DFT results

Task: estimate the r2SCAN+rVV10 result for potassium vanadium trifluoride in No. 20.
Answer: calculated density 3.46 g cm⁻³ and atomisation energy per atom 4.79 eV/atom

Q: What does DD-r2SCANH give for LiMgBN2 in No. 119?
A: The Eg^dir − Eg (DD-r2SCANH) is 0.89 eV.

Task: estimate the r2SCAN meta-GGA result for Sr2HfTiO6 in No. 4.
Answer: V/N 12.9 Å3/atom

Q: What does a Pourbaix diagram (r2SCAN+D4, with tabulated energies of ions and oxides) give for příbramite (copper antimony diselenide) in No. 62?
A: The peak proportion of atoms other than oxygen and hydrogen passing into solution or the gas phase in the −0.7 to 0.7 V window at pH 7 is 75 %, the volume ratio of oxygen-containing solid products to the parent phase at its least stable potential between −0.7 and 0.7 V at pH 7 is 0.0 and the largest thermodynamic driving force for aqueous decomposition at pH 7 over the −0.7 to 0.7 V potential window is 0.91 eV/atom.

Q: What does r2SCAN+U give for lithium aluminum oxide in No. 36 (nonmagnetic calculation)?
A: The formation energy from the elements is -3.00 eV/atom.
In experiments on LiAlO2 (P41212), the formation enthalpy is -1190 kJ/mol (298 K, Kubaschewski's thermochemical tables).

Q: What does r2SCAN+rVV10 give for K2OsO2(OH)4 in No. 87?
A: The calculated density is 4.32 g cm⁻³ and the atomisation energy per atom is 4.23 eV/atom.

Q: What does HSE06 hybrid DFT give for Rb2TlInCl6 in Fm-3m?
A: The calculated lowest direct bandgap is 3.90 eV.

Q: What does r2SCAN+rVV10 give for Pb(OH)Cl·2H2O in No. 4 (nonmagnetic calculation)?
A: The formation energy from the elements is -1.14 eV/atom.

Q: What does a learned potential, which relaxed it where DFT didn't give for BaReO4 in No. 88?
A: The MLIP-relaxed volume is 16.66 Å3/atom, the formation energy after relaxation with a machine-learned potential only is -2.266 eV/atom and the energy above the convex hull after relaxation with a machine-learned potential alone is 50 meV atom⁻¹.

Task: estimate the r2SCAN meta-GGA result for SrGe(BO3)2 in P21/c.
Answer: calculated density 4.28 g cm⁻³, decomposition energy (negative if stable) 112 meV atom⁻¹ and atomisation energy per atom 6.00 eV/atom

Task: estimate the r2SCAN meta-GGA result for Y2BiAs in No. 166.
Answer: calculated density 6.86 g cm⁻³, decomposition energy (negative if stable) 31 meV atom⁻¹, atomisation energy per atom 4.79 eV/atom and total density of states (TDOS) at EF 0.13 per eV per atom

Q: What does r2SCAN+rVV10 give for Tl2Ag2SnTe4 in No. 13?
A: The net magnetic moment μ is 0.00 μB/atom.

Task: estimate the DFT (PBE) result for Tm2Ag5In in No. 141 (nonmagnetic calculation).
Answer: shear modulus 19 GPa and modulus of elasticity in tension 53 GPa

Q: What does HSE06 hybrid DFT give for BaSrHf2O6 in No. 121?
A: The calculated lowest direct bandgap is 5.54 eV.

Q: What does r2SCAN meta-GGA give for 2H-LiTaS2 in P63/mmc?
A: The shear modulus is 61.4 GPa and the modulus of elasticity in tension is 150 GPa.

Q: What does r2SCAN meta-GGA give for PdSn4 in No. 68?
A: The formation energy from the elements is -0.15 eV/atom.
As measured, it has a formation enthalpy of -135 kJ/mol, or -0.2798 eV/atom.

Task: estimate the r2SCAN+rVV10 result for SnBiAsTe in No. 216.
Answer: formation energy from the elements -0.13 eV/atom

Task: estimate the r2SCAN meta-GGA result for SrLu2ThO6 in No. 26.
Answer: V/N 14.5 Å3/atom

Q: What does r2SCAN meta-GGA give for TmRe in Pm-3m?
A: The V/N is 19.6 Å3/atom.

Task: estimate the r2SCAN meta-GGA result for Fe3Os3Ga2 in No. 115.
Answer: calculated density 13.81 g cm⁻³, decomposition energy (negative if stable) 143 meV atom⁻¹, atomisation energy per atom 5.47 eV/atom and total density of states (TDOS) at EF 0.80 per eV per atom

Q: What does HSE06 hybrid DFT give for Ag2HgO2 in No. 92?
A: The V/N is 17.2 Å3/atom.
When Ag2HgO2 (P41212) is measured, the volume is 16.05 Å³/atom (diffraction).

Q: What does HSE06 hybrid DFT give for Al2MoO6 in No. 136?
A: The calculated lowest direct bandgap is 2.21 eV.

Q: What does r2SCAN meta-GGA give for ZrNbO4F in No. 17?
A: The V/N is 13.3 Å3/atom.

Task: estimate the DFT (PBEsol) result for Sc3Fe2Si3 in No. 63.
Answer: net magnetic moment μ 0.00 μB/atom